Simulation summary

| crystal | symmetry | system | method | remark | result | lab value |
|---|---|---|---|---|---|---|
| Al5AsSb4 | I-4m2 | - | DFT (r2SCAN) | - | polycrystalline transverse sound velocity 2.888 km/s; Debye characteristic temperature from elastic data 314.1 K | - |
| WHf2S5Te | P3m1, #156 | - | rVV10 | - | C33 51.88 GPa; C44 10.39 GPa; Poisson's ratio (Voigt–Reuss–Hill average) 0.318 | - |
| SrPb4SeS4 | Imm2, #44 | - | GAM | - | calculated VBM–CBM gap 1.35 eV | - |
| SnSi4Ge2C | Pm, #6 | - | DFT (LDA) | - | average DOS within approximately ±0.4 eV of the Fermi level 0.139 states/eV per atom | - |
| K2GeClBr3 | Immm, #71 | - | AM05 | - | mean atomic volume 33.8 A^3/atom | - |
| TaIrSi | F-43m | - | PET-MAD-S 1.6 (machine-learned potential) | without LO-TO splitting | highest phonon wavenumber at q = 0 (without LO–TO splitting) 303 cm-1 | - |
| cubic Laves phase ZrCo2 | - | uniaxial strain ∥ [001]: +0.8% | DFT (r2SCAN) | - | mean atomic volume 13.4 A^3/atom | unstrained ZrCo2 (Fd-3m): volume = 13.89 Å³/atom (diffraction) |
| Rb2LuSbTe4 | P2/m, #10 | - | hybrid DFT (HSE06) | - | calculated direct gap E_g,dir 1.748 eV | - |
| Ta2V3C2N3 | P-6m2, #187 | - | DFT (PBEsol) | - | enthalpy of formation -0.83 eV atom⁻¹ | - |
| α-Bi2O3 | P21/c, #14 | under biaxial strain of +1.6% in the (001) plane, other dimensions fixed | GW (G₀W₀@PBEsol) | - | calculated VBM–CBM gap 3.12 eV | unstrained Bi2O3 (α, monoclinic, P21/c): band gap = 2.8 eV |
| RhPtZnCd | Pmmm, #47 | - | DFT (PBEsol) | - | lowest q = 0 optical phonon frequency ν_opt (minus sign if imaginary) 63.82 cm-1; total EPC strength λ 0.118; conduction-electron mean free path at room temperature 31.98 nm | - |
| Mn6Al2GaSi3 | Immm, #71 | - | MACE-MPA-0 (machine-learned potential) | - | mean atomic volume 12.4 A^3/atom | - |
| Cs3Rb5Se4 | Pm, #6 | - | DFT (PBEsol) | without LO-TO splitting | highest phonon wavenumber at q = 0 (without LO–TO splitting) 117 cm-1 | - |
| RuAl3 | Pm-3n, #223 | - | DFT (PBEsol) | - | Poisson's ratio (Voigt–Reuss–Hill average) 0.252; aggregate compressional wave velocity V_P 7.215 km/s; polycrystalline transverse sound velocity 4.156 km/s; Debye characteristic temperature from elastic data 564.6 K | - |
| Al3P2As | P3m1, #156 | - | GFN1-xTB (tight binding) | - | mean atomic volume 21.5 A^3/atom | - |
| BN | P-6m2, #187 | uniaxial strain ∥ [0001]: +0.5% | DFT (LDA) | - | strain-induced change in total energy -0.028 meV per atom; applied uniaxial stress (σ > 0 for tension) 0.147 GPa | - |